Computed values

* TlGaSb2 (P4/mmm, tetragonal): PBEsol V/N 25 A^3/atom
* ordered InP0.5As0.5 (Cm, monoclinic): GFN1-xTB (tight binding) V/N 27 A^3/atom
* Mo3ReS8 (Pmm2, orthorhombic), biaxially strained by +1% in the (010) plane: GFN1-xTB (tight binding) (remark: doubtful: it relaxed to a cell whose proportions differ from the given one's by over 8%) V/N 18 A^3/atom
* ordered Sn0.5Ge1.5SiN4 (Pm, monoclinic), biaxially strained by +1% in the (001) plane: PBE V/N 13 A^3/atom
* BaSrTi2O6 (P4/mmm), at 1.5 GPa: SevenNet-l3i5 (machine-learned potential) V/N 13 A^3/atom
* IrPt2PdSi4 (Pm, monoclinic): PBE V/N 15 A^3/atom
* CsCuO (Cmcm, orthorhombic): MACE-MPA-0+D3(BJ) (machine-learned potential) V/N 25 A^3/atom [experiment: volume 25.60 Å³/atom (diffraction)]
* rock-salt CsF (Fm-3m): r²SCAN V/N 27 A^3/atom [experiment: volume 27.11 Å³/atom (diffraction)]